r2SCAN, for one domain at 0 K run on LiAlSiS4 (space group I-4, tetragonal) finished: magnitude of the longitudinal piezoelectric coefficient d33 along c = 0.0 pC/N
r2SCAN run on LiBa2AgPo4 (space group P-4m2, tetragonal) finished: lowest of the three principal plasma energies = 0.22 eV, flat-surface absorptance averaged over the solar spectrum = 56 %, localised surface plasmon Q factor (−ε1/ε2) for 633 nm light = 0.00, reflectivity R(λ = 633 nm) = 15 %, light transmittance τv of a layer of thickness 10 nm under daylight illumination = 73 %
r2SCAN+rVV10 run on PbLa2S4 (space group I-42d) finished: min ω_opt(Γ) = 37 1/cm, highest Γ-point phonon frequency including LO–TO splitting = 295 1/cm
r2SCAN run on BiF3 (space group Fm-3m) finished: density ρ = 9.49 g/cm³, energy above the convex hull of competing phases = 224 meV per atom, crystal binding energy relative to isolated atoms = 3.62 eV per atom [experimental value: density = 8.73 g/cm³ (cubic D03 type); BiF3 (phase not stated): cohesive energy = 3.47 eV per atom (heats of formation)]
r2SCAN run on Li4Rh (space group I4/mmm, tetragonal) finished: magnetization M = 0.00 μ_B/atom
r2SCAN run on Pt2CuGa (space group I4/mmm, tetragonal) finished: magnetization M = 0.00 μ_B/atom
r2SCAN run on NiAs-type TiS finished: average volume per atom = 14.8 Å³/atom [experimental value: volume = 15.18 Å³/atom (diffraction)]
r2SCAN+rVV10 run on LiGaSnSe4 (space group I-4, tetragonal) finished: average volume per atom = 25.9 Å³/atom
r2SCAN run on δ-Ni2Al3 (space group P-3m1) finished: heat of formation = -0.64 eV per atom [experimental value: formation enthalpy = -282.4 kJ/mol (hexagonal, 298 K)]
r2SCAN run on AgBi3O4Cl2 (space group Amm2, orthorhombic) finished: heat of formation = -1.21 eV per atom
r2SCAN+rVV10 run on TlAlS2 (space group I4/mcm) finished: density ρ = 5.28 g/cm³, energy above the convex hull of competing phases = 30 meV per atom, crystal binding energy relative to isolated atoms = 4.08 eV per atom
r2SCAN run on V2C (space group P-3m1) finished: magnetization M = 0.00 μ_B/atom